Crystal  Space group  Theory  Result  observed
Rb2AgSb  Cmcm  HSE06  calculated band-gap energy 1.77 eV  -
Ga1 Li1 Te2  P$\bar{4}$2c  r2SCAN+rVV10  volume per atom 29.2 Å³/atom  -
Ni4 Pt1 Si3 Sr1  Cmcm  r²SCAN  density 7.49 g/cm^3; signed distance to the hull of all other phases (positive above) 68 meV per atom; cohesive energy of the solid 5.10 eV per atom; density of states at the Fermi level 0.41 per eV per atom  -
As1 Nd1 Zr1  P4/nmm  r2SCAN+rVV10  formation energy -1.16 eV per atom  -
O2 Rb2  Pnma  r²SCAN  shear modulus 12 GPa; Young's modulus 32 GPa  -
Cs2PtI6  Fm-3m  r2SCAN+rVV10  energy required to liberate iodine as a solid 0.38 eV per I atom; first-stage gravimetric iodine release capacity 41.5 %  -
K3 P11  Pbcn  HSE06  volume per atom 28.6 Å³/atom  volume = 26.83 Å³/atom (diffraction)
C15 TiFe$_2$  -  r²SCAN  maximum magnetic moment on an individual atom 2.49 Bohr magnetons; μ_0M_s 0.99 T; absolute spin polarisation at the Fermi level 6 %  TiFe2 (P63/mmc): ordered moment = 1.4 μB (for Fe, the largest, on the 6h site, at 4 K)
Cs2PbO3  Cmcm  HSEsol  calculated smallest direct band-gap energy E$_g$,dir 3.03 eV; density 6.67 g/cm^3  -
Au2 Ge1 La1 Zn1  I4mm  r²SCAN  density 10.79 g/cm^3; signed distance to the hull of all other phases (positive above) 32 meV per atom; cohesive energy of the solid 3.87 eV per atom; density of states at the Fermi level 0.36 per eV per atom  -
Fe1 Ga1 Nb1  Cmcm  r²SCAN  density 8.39 g/cm^3; signed distance to the hull of all other phases (positive above) 31 meV per atom; cohesive energy of the solid 4.92 eV per atom; density of states at the Fermi level 0.63 per eV per atom  -
Li4ZrTiO6  C2  G₀W₀@r2SCAN, before the exciton  calculated fundamental gap from G0W0 without electron–hole interaction 5.23 eV  -
H1 Li1 Rh1  P4/mmm  r²SCAN  volume per atom 9.8 Å³/atom  -
Ga1 Ge1 H1 Sr1  P3m1  r²SCAN  formation energy -0.59 eV per atom  -
Ca2 Sb1  I4/mmm  r2SCAN+rVV10  total magnetic moment per atom 0.00 Bohr magnetons per atom  -
Br1 F6 O1 V1  P$\bar{1}$  r2SCAN+D4  density 3.23 g/cm^3; signed distance to the hull of all other phases (positive above) 89 meV per atom  -
Ag4IrO4  I4/m  r²SCAN  density 9.27 g/cm^3; signed distance to the hull of all other phases (positive above) 121 meV per atom; cohesive energy of the solid 3.62 eV per atom  -
Cu1 Mg1 Zn1  Imma  r²SCAN  formation energy -0.21 eV per atom  -
KMnSbTe  P4/nmm  the learned potential PET-OMATPES, at its own relaxed structure and not DFT's  V (MLIP-relaxed) 31.61 Å³/atom; energy of formation from structural optimisation using only a machine-learning force field -0.607 eV per atom; energy above the hull after geometry optimization with a machine-learning force field alone 191 meV per atom  -
As2 Ba1 Ir1 Pd1  I4/mmm  r²SCAN  volume per atom 21.9 Å³/atom  -
Cl3 I1 N1 V1  P$\bar{1}$  HSE06  calculated smallest direct band-gap energy E$_g$,dir 2.43 eV  -
Hf1 Mo1 O5  P2$_1$/c  r²SCAN  volume per atom 12.4 Å³/atom  -
Cs1 Nb1 Se3  P6$_3$mc  HSE06  calculated smallest direct band-gap energy E$_g$,dir 0.62 eV  -
Be1 Na2 O12 Si5  C2  r²SCAN  density 3.28 g/cm^3; signed distance to the hull of all other phases (positive above) 101 meV per atom; cohesive energy of the solid 5.97 eV per atom  -
Cr1 Cs2 Mn1 O4  I$\bar{4}$  r²SCAN  density 4.86 g/cm^3; signed distance to the hull of all other phases (positive above) 30 meV per atom; cohesive energy of the solid 4.41 eV per atom  -
F1 Tl1  I$\bar{4}$3d  r2SCAN+rVV10  total magnetic moment per atom 0.00 Bohr magnetons per atom  -
Al1 Cl1 La1  P$\bar{3}$m1  r2SCAN+rVV10  formation energy -1.53 eV per atom  -
Cl1 Gd1 O4 Sb2  P4/mmm  r2SCAN+rVV10  volume per atom 15.7 Å³/atom  -
Cs2 P2 Si1  Ibam  r²SCAN  calculated band-gap energy 1.62 eV  -
CoI6  I41/a  r2SCAN+U+rVV10  formation energy -0.06 eV per atom  -
Al3 Co2 Fe1 Ni2  Pn$\bar{3}$m  r²SCAN  volume per atom 11.7 Å³/atom  -
Ag2 Be6 S7  I$\bar{4}$m2  PBE  density 3.61 g/cm^3; signed distance to the hull of all other phases (positive above) 85 meV per atom; cohesive energy of the solid 4.04 eV per atom  -